Compound; Symmetry; System; Functional; Remark; Result; expt.
tetragonal SrAgPO4; I-4; -; MACE-MPA-0 (machine-learned potential); -; "C11 65.36 GPa; C12 48.06 GPa; C13 41.73 GPa; C33 46.35 GPa; C44 -1.16 GPa"; -
Sn3PbSi2; Imm2; +2.4% biaxial strain in the (100) plane; DFT-r2SCAN; without LO-TO splitting; highest phonon wavenumber at q = 0 (without LO–TO splitting) 314 cm⁻¹; -
tetragonal ZnGeN2; I-42d; +1% biaxial strain in the (001) plane, other dimensions held; DFT-PBEsol; without LO-TO splitting; highest phonon wavenumber at q = 0 (without LO–TO splitting) 728 cm⁻¹; unstrained ZnGeN2 (Pna21): highest zone-centre phonon 785.9 cm⁻¹ (single crystal, polarized micro-Raman)
trigonal SrBe2P2; P-3m1; -; HSEsol; -; theoretical band gap 1.15 eV; -